Computed values

DFT-PBE predicts that Rh2VSi (I4/mmm) has a volume per atom of 13.4 A^3/atom.
DFT-PBE gives Sc₃Hf₃CoGa₂ (P6̄2m, hexagonal) a volume per atom of 19.9 A^3/atom.
DFT-r2SCAN gives SrWO₄ (P6₂22, hexagonal) a volume per atom of 20.4 A^3/atom.
DFT-PBE predicts that SmRh₂In (Fm3̄m, cubic) has a volume per atom of 19.0 A^3/atom.
DFT-r2SCAN gives SrZn2P2 (I4/mmm) a volume per atom of 20.0 A^3/atom.
r2SCAN+rVV10 predicts that AgHgSBr (Pmc21) has a volume per atom of 26.4 A^3/atom. When AgHgSBr (Pmma) is measured, the volume is 26.49 Å³/atom (diffraction).
r2SCAN+rVV10 predicts that P₈Cl (C2/m, monoclinic) has a volume per atom of 20.6 A^3/atom.
r2SCAN+rVV10 gives Ag₄Cr₅S₁₀ (C2/m, monoclinic) a volume per atom of 17.2 A^3/atom.
DFT-r2SCAN predicts that ZrBeSi (P63/mmc) has a volume per atom of 14.5 A^3/atom.
DFT-PBE gives NaYGeO₄ (Cmcm, orthorhombic) a volume per atom of 13.9 A^3/atom.
DFT-PBEsol predicts that La₅Ni₂Sn (I4/mcm, tetragonal) has a volume per atom of 26.8 A^3/atom.
PBE+U gives CsVF₃ (P6₃/mmc, hexagonal) a volume per atom of 19.9 A^3/atom.
DFT-r2SCAN gives PaBO₄ (I4₁/amd, tetragonal) a volume per atom of 10.9 A^3/atom.
DFT-r2SCAN predicts that RaMg₂As₂ (P3̄m1, trigonal) has a volume per atom of 28.2 A^3/atom.
DFT-r2SCAN predicts that BaCu₂O₄ (Fmmm, orthorhombic) has a volume per atom of 15.7 A^3/atom.
r2SCAN+U gives paratellurite (TeO₂) a volume per atom of 15.1 A^3/atom. Experimentally, it has a volume of 14.66 Å³/atom (diffraction).